First-principles data

formula & symmetry & case & theory & remark & result & measured \\
\hline
SbO2At & Cmcm & +1% biaxial strain in the (001) plane & optB86b-vdW & doubtful & density of states N(E) averaged over approximately EF ± 0.2 eV 0.398 states/eV per atom & - \\
RuRhGa2 & Fm-3m & - & DFT-LDA & - & V/N 13.0 Å3/atom & - \\
Ca4BiTe2Br & I4/mmm & - & PET-OMat-S (machine-learned potential) & without LO-TO splitting & highest optical phonon frequency at Γ 172 cm⁻¹ & - \\
AgHg2Cu3 & P-3m1 & - & r2SCAN meta-GGA & without LO-TO splitting & highest optical phonon frequency at Γ 162 cm⁻¹ & - \\
RbScTe2 & P-3m1 & - & PBEsol on HSE06 bands + spin-orbit coupling & - & spherically averaged electron mobility μn (300 K) 19.27 cm²/(V s); basal-plane electron mobility at 300 K 25.09 cm²/(V s); electron mobility along the c axis at 300 K 7.635 cm²/(V s); isotropically averaged hole mobility (T = 300 K) 81.94 cm²/(V s); basal-plane hole mobility at 300 K 114.2 cm²/(V s); hole mobility parallel to c at T = 300 K 17.34 cm²/(V s) & - \\
Sn4S7O & P1 & - & DFT-LDA & - & electron effective mass 0.31 m₀ & - \\
Sc2Zn & I4/mmm & - & PET-OMAD-S (machine-learned potential) & without LO-TO splitting & highest optical phonon frequency at Γ 194 cm⁻¹ & - \\
HfSn2Se6 & C2/m & - & optB88-vdW & - & density of states N(E) averaged over approximately EF ± 0.2 eV 0.161 states/eV per atom & - \\
Mg2B & P-3m1 & - & DFT-LDA & - & V/N 15.2 Å3/atom & - \\
Cd2SnSiAsSb3 & P1 & - & TASK & - & electron effective mass 0.05 m₀ & - \\
HfZrCN & Pmma & - & SCAN & - & density of states N(E) averaged over approximately EF ± 0.2 eV 0.388 states/eV per atom & - \\
SrCu3 & R-3m & - & PET-OMat-S (machine-learned potential) & - & B0 53 GPa & - \\
hcp Cu & P63/mmc & - & DFT (PBEsol) & - & V/N 11.3 Å3/atom & Cu (Fm-3m): volume 11.60 Å³/atom (diffraction) \\
TiAl & P-6m2 & - & PET-OMAD-S (machine-learned potential) & - & G_VRH 54.22 GPa; Hill-averaged Young's modulus 134.7 GPa; elastic tensor component C11 137.6 GPa; elastic tensor component C12 61.87 GPa; elastic tensor component C13 48.39 GPa; elastic tensor component C33 196.8 GPa & TiAl (P4/mmm): shear modulus 66 GPa, Young's modulus 176 GPa (polycrystal, 298 K, stoichiometric binary) \\
V2AgCu & P4mm & - & r2SCAN meta-GGA & - & ab-plane electron-phonon resistivity at 300 K 54.75 μΩ·cm; ρph(300 K) along c 85.60 μΩ·cm; dimensionless electron–phonon coupling λel-ph 1.182; average distance an electron travels between collisions at 300 K 1.726 nm & - \\
KNaTl2Si2 & P4mm & - & DFT (PBEsol) & doubtful & density of states N(E) averaged over approximately EF ± 0.2 eV 0.266 states/eV per atom & - \\